DFT results

DFT-PBEsol gives NbInGa (Cmcm) an average DOS within approximately ±0.2 eV of the Fermi level of 0.357 states/eV per atom, a GH of 75.35 GPa, an isotropic Young's modulus in the Voigt–Reuss–Hill (VRH) scheme of 188.7 GPa, a ν_VRH of 0.252, a longitudinal sound speed in the polycrystalline material of 5.160 km s⁻¹ and a vt (polycrystal) of 2.971 km s⁻¹. PET-MAD-S 1.6 (machine-learned potential) gives ordered Na₀.₅Li₀.₅CaSb₀.₅P₀.₅ (Pm) a compression modulus of 35 GPa. DFT-PBEsol predicts that Sc₃MnPb₂ (P-3m1) has an average DOS within approximately ±0.4 eV of the Fermi level of 0.984 states/eV per atom, a DOS spin polarization near EF of -41.75 %, a GH of 15.18 GPa, an isotropic Young's modulus in the Voigt–Reuss–Hill (VRH) scheme of 42.55 GPa, a highest zone-center phonon frequency of the computed cell of 219.7 1/cm and a max. atomic spin moment ms of 3.413 Bohr magnetons. AM05 gives TiTa₂W₃ (P2/m) an average DOS within approximately ±0.2 eV of the Fermi level of 0.989 states/eV per atom. DFT-PBEsol predicts that Ta₄SiC₂As (P-6m2) has a room-temperature resistivity of 19 μΩ cm. SG4 gives ordered Cd₀.₆Zn₀.₄Se₀.₂Te₀.₈ (I-4m2) a volume per atom of 30 Å^3/atom. DFT-PBEsol gives YIn3Sc4Te4 (I4mm) (remark: doubtful: the cell and its end members may not have kept one structure) a ΔH_mix relative to YScTe (P4/nmm) and InScTe (P4/nmm) of 57.92 meV per atom. DFT-PBEsol predicts that ZnTe (R3m) has a volume per atom of 28 Å^3/atom. When ZnTe (F-43m) is measured, the volume is 28.22 Å³/atom (diffraction). PET-OMat-S (machine-learned potential) gives Hf₂N₂Se (P6₃/mmc) a volume per atom of 15 Å^3/atom. DFT-r2SCAN gives CuPS₃ (P4₂/mnm) (+3.6% uniaxial deformation along [001]) a volume per atom of 21 Å^3/atom. BEEF-vdW gives Hf₂CuAl (Pmmm) an average DOS within approximately ±0.2 eV of the Fermi level of 0.841 states/eV per atom and a mean Fermi speed of 3.539 10⁵ m/s. DFT-PBEsol gives Na3LiCl4 (Imm2) a volume per atom of 25 Å^3/atom. LDA (VWN) gives ScAgCuIn (F-43m) a theoretical VBM–CBM gap of 0.0 eV. DFT-r2SCAN predicts that PdAu (R-3m) has a calculated density of 15.55 g/cc, an average nearest-neighbor distance ⟨dNN⟩ of 2.830 Å, an a of 2.850 Å and a mean Au-site bond distance (CN = 12) of 2.840 Å. DFT-r2SCAN predicts that Ca₂Co₃Au (R-3m) (-1% (10-10) biaxial strain) has an average DOS within approximately ±0.2 eV of the Fermi level of 0.608 states/eV per atom, a DOS spin polarization near EF of -59.69 %, a max. atomic spin moment ms of 1.673 Bohr magnetons, a ΔE vs. the undeformed cell of 1.687 meV per atom and an average in-plane stress (tensile positive) of -1.579 GPa. DFT-PBEsol gives CaPtAuIn (R3m) a compression modulus of 57 GPa.